DFT results

With GGA-PBEsol, we obtain for Tl (space group No. 194) (at 3 GPa) a DOS within ~0.2 eV of E$_F$ of 0.423 states/eV per atom and a mean Fermi velocity ⟨v$_F$⟩ of 11.40 10⁵ m/s. Calculations on HfWCSi (space group No. 160) (under biaxial strain of -0.8% in the (0001) plane) with r2SCAN+rVV10 yield a DOS within ~0.2 eV of E$_F$ of 0.307 states/eV per atom and a mean Fermi velocity ⟨v$_F$⟩ of 3.802 10⁵ m/s. With GGA-PBEsol, we obtain for HfTaAlC (space group No. 164) (uniaxial strain ε = +2.4% along [0001]) a DOS within ~0.2 eV of E$_F$ of 0.333 states/eV per atom. Calculations on SrFeO2 (space group P4/mmm) (on the lattice of CaFeO2) with GGA-PBE yield a DOS within ~0.2 eV of E$_F$ of 0.441 states/eV per atom, a mean Fermi velocity ⟨v$_F$⟩ of 3.614 10⁵ m/s, a spin polarization P close to the Fermi level of -62.58 % and a largest local spin magnetic moment μ$_{spin}$ of 2.653 μB. In the lab, SrFeO2 (P4/mmm) shows an ordered moment of 3.6 μB (for Fe, at 10 K, by neutron diffraction, on a powder). Calculations on NiZnInSb (space group No. 156) (under biaxial strain of +0.5% in the (0001) plane) with WC yield a DOS within ~0.2 eV of E$_F$ of 0.399 states/eV per atom and a mean Fermi velocity ⟨v$_F$⟩ of 7.631 10⁵ m/s. Calculations on CoPt (space group No. 221) with LAK yield a DOS within ~0.2 eV of E$_F$ of 0.741 states/eV per atom, a spin polarization P close to the Fermi level of -69.33 % and a largest local spin magnetic moment μ$_{spin}$ of 2.314 μB. In the lab, CoPt (CuAuI type, P4/mmm) shows an ordered moment of 1.6 μB (for Co, atomically ordered). Calculations on Ge$_2$SbGaTe$_5$ (space group No. 156) with revPBE yield a DOS within ~0.2 eV of E$_F$ of 0.279 states/eV per atom. With r²SCAN, we obtain for CdTi$_4$P$_4$S (space group No. 139) a DOS within ~0.2 eV of E$_F$ of 0.703 states/eV per atom. With GGA-PBEsol, we obtain for ZrTa$_4$C$_5$ (space group No. 166) a DOS within ~0.2 eV of E$_F$ of 0.278 states/eV per atom. With GGA-PBE, we obtain for γ-MoC (space group No. 187) (keeping the MoN lattice) a DOS within ~0.2 eV of E$_F$ of 0.204 states/eV per atom and a mean Fermi velocity ⟨v$_F$⟩ of 5.651 10⁵ m/s. With GGA-PBEsol, we obtain for W2MoCrN4 (space group Cm) (-0.75% biaxial strain in the (100) plane) (remark: doubtful) a DOS within ~0.2 eV of E$_F$ of 0.533 states/eV per atom. With r²SCAN, we obtain for Sc$_3$In$_2$Ga$_3$ (space group No. 187) a DOS within ~0.2 eV of E$_F$ of 0.683 states/eV per atom.